Calculations on ScTiMn₄ (P4/mmm) with DFT (LDA) yield a density of states within about 0.2 eV of the Fermi level of 1.239 states/eV per atom and a largest spin moment on one atom of 0.000 μB. With DFT-HSE06, we obtain for Zr₄RhPdP₂ (Pm) a density of states within about 0.2 eV of the Fermi level of 0.464 states/eV per atom. With DFT-HSE06, we obtain for ScPdLiAl (F4̄3m) (lattice fixed to that of ScNiLiAl) a density of states within about 0.2 eV of the Fermi level of 0.574 states/eV per atom, a mean Fermi velocity of 4.197 10⁵ m/s, a shear modulus (Hill average) of 59.06 GPa, a Young's modulus (Hill average) of 155.1 GPa, an elastic constant C11 of 192.2 GPa and an elastic constant C12 of 111.2 GPa. With DFT-r2SCAN, we obtain for PuPt2Si2 (P4/nmm) (+1% biaxial strain in the (001) plane) (remark: not the ground state) a density of states within about 0.2 eV of the Fermi level of 0.668 states/eV per atom, a spin polarisation near the Fermi level of 37.74 %, a largest spin moment on one atom of 4.975 μB, an energy relative to the unstrained cell of 1.868 meV/atom and a mean in-plane stress, positive in tension of 1.762 GPa. Calculations on Hg2Sn2SeTe3 (C2/m) with DFT-PBEsol yield a density of states within about 0.2 eV of the Fermi level of 0.368 states/eV per atom. With DFT-HSE06, we obtain for Y₂Ir₄InGe₃ (P4̄m2) a density of states within about 0.2 eV of the Fermi level of 0.459 states/eV per atom. With r2SCAN+D3(BJ), we obtain for HfSnTe₄ (C2/m) (remark: doubtful) a density of states within about 0.2 eV of the Fermi level of 0.324 states/eV per atom. With DFT-PBEsol, we obtain for ZrCu₃S₄ (P4̄3m) (-1.5% biaxial strain parallel to (001)) a density of states within about 0.2 eV of the Fermi level of 0.916 states/eV per atom, an energy relative to the unstrained cell of 3.436 meV/atom and a mean in-plane stress, positive in tension of -1.531 GPa. With DFT-HSE06, we obtain for Nb₇Sn (I4/mmm) a density of states within about 0.2 eV of the Fermi level of 0.961 states/eV per atom. Calculations on Fe₃Pt₂Pd₃ (P4̄m2) with DFT (LDA) yield a density of states within about 0.2 eV of the Fermi level of 0.976 states/eV per atom, a spin polarisation near the Fermi level of -47.43 % and a largest spin moment on one atom of 2.998 μB. With optB88-vdW, we obtain for chromium diboride (CrB₂) (R3̄m) (-2.4% biaxial strain parallel to (101̄0)) a density of states within about 0.2 eV of the Fermi level of 0.400 states/eV per atom. With rVV10, we obtain for 1T-niobium diselenide (+2.4% strain applied along the [112̄0] axis) a density of states within about 0.2 eV of the Fermi level of 0.675 states/eV per atom, a mean Fermi velocity of 4.051 10⁵ m/s, an energy relative to the unstrained cell of 4.149 meV/atom and a uniaxial stress, positive in tension of 2.391 GPa. With DFT-PBEsol, we obtain for TiV₃In₂Si₂ (P3m1) a density of states within about 0.2 eV of the Fermi level of 0.768 states/eV per atom, a spin polarisation near the Fermi level of 2.12 % and a largest spin moment on one atom of 0.060 μB. Calculations on Ba₂Mg₄AlSn₃ (P4̄m2) with DFT-r2SCAN yield a density of states within about 0.2 eV of the Fermi level of 0.332 states/eV per atom. With LAK, we obtain for Sr₂NiCuP₂ (P6̄m2) a density of states within about 0.2 eV of the Fermi level of 0.333 states/eV per atom. Calculations on WTi (Cmm2) (lattice fixed to that of WMo) with WC yield a density of states within about 0.2 eV of the Fermi level of 1.358 states/eV per atom. With r2SCAN+D3(BJ), we obtain for NbSiSe (P4/nmm) (+0.8% biaxial strain in the (001) plane) a density of states within about 0.2 eV of the Fermi level of 0.397 states/eV per atom, an energy relative to the unstrained cell of 1.758 meV/atom and a mean in-plane stress, positive in tension of 2.123 GPa. With AM05, we obtain for bcc platinum a density of states within about 0.2 eV of the Fermi level of 0.961 states/eV per atom and a mean Fermi velocity of 6.757 10⁵ m/s. With AM05, we obtain for La₃SnN₂ (I4/mmm) (at p = 3 GPa) a density of states within about 0.2 eV of the Fermi level of 0.537 states/eV per atom. Calculations on Zr₄HfSiN₂ (P6̄m2) with DFT-r2SCAN yield a density of states within about 0.2 eV of the Fermi level of 0.564 states/eV per atom, a shear modulus (Hill average) of 72.65 GPa, a Young's modulus (Hill average) of 188.4 GPa, an elastic constant C11 of 247.4 GPa, an elastic constant C12 of 111.0 GPa and an elastic constant C13 of 95.67 GPa. With DFT-r2SCAN, we obtain for BaRh₃Sn₂ (P6/mmm) (-1% biaxial strain parallel to (112̄0)) a density of states within about 0.2 eV of the Fermi level of 0.316 states/eV per atom and a mean in-plane stress, positive in tension of -2.464 GPa. Calculations on NbIrGa5 (P4/mmm) (at 15 GPa) with DFT-HSE06 yield a density of states within about 0.2 eV of the Fermi level of 0.299 states/eV per atom. Calculations on Ti3PtAu2 (P4/mmm) with DFT-PBEsol yield a density of states within about 0.2 eV of the Fermi level of 1.394 states/eV per atom, a spin polarisation near the Fermi level of 9.34 % and a largest spin moment on one atom of 0.556 μB. Calculations on Hf₃BN₂ (Immm) with DFT-PBEsol yield a density of states within about 0.2 eV of the Fermi level of 0.236 states/eV per atom, a shear modulus (Hill average) of 179.3 GPa, a Young's modulus (Hill average) of 434.0 GPa, a Poisson's ratio (Hill average) of 0.210, a longitudinal speed of sound in a polycrystal of 6.087 km/s and a transverse speed of sound in a polycrystal of 3.688 km/s. Calculations on Sc2PtPdGa2 (P-6m2) with HSEsol yield a density of states within about 0.2 eV of the Fermi level of 0.300 states/eV per atom. Calculations on LaMnGe (P4/nmm) (+2% uniaxial strain along [001], other dimensions held) with r2SCAN+SOC yield a density of states within about 0.2 eV of the Fermi level of 0.921 states/eV per atom, a largest spin moment on one atom of 3.489 μB and a largest orbital moment on one atom, in size of 0.003 μB. Experiment gives unstrained LaMnGe (P4/nmm) an ordered moment of 3.58 μB (for Mn, 2 K, neutron powder diffraction). Calculations on Co₇Pd (P6̄m2) (+1% (101̄0) biaxial strain, out-of-plane dimension fixed) with TM yield a density of states within about 0.2 eV of the Fermi level of 0.857 states/eV per atom, a spin polarisation near the Fermi level of -65.76 % and a largest spin moment on one atom of 1.744 μB. Calculations on TiMoCu₄Ag₂ (P4̄m2) with HISS yield a density of states within about 0.2 eV of the Fermi level of 0.326 states/eV per atom, a spin polarisation near the Fermi level of -13.72 % and a largest spin moment on one atom of 3.010 μB. With DFT-PBEsol, we obtain for Ta₄NbMo₅ (P4/mmm) (+0.75% [100]/[001] shear strain) a density of states within about 0.2 eV of the Fermi level of 0.637 states/eV per atom, an energy relative to the unstrained cell of 0.179 meV/atom and a shear stress of 0.487 GPa. With DFT-r2SCAN, we obtain for MgSn₂HgSe₄ (P2/m) a density of states within about 0.2 eV of the Fermi level of 0.205 states/eV per atom. Calculations on LiSc₄Ru₂ (R3̄m) with DFT (LDA) yield a density of states within about 0.2 eV of the Fermi level of 0.641 states/eV per atom. Calculations on NbMoIr₆ (P6̄m2) with WC (remark: doubtful: the average over energy may be far from the value at the Fermi level itself, and can even change the other way) yield a density of states within about 0.2 eV of the Fermi level of 0.493 states/eV per atom.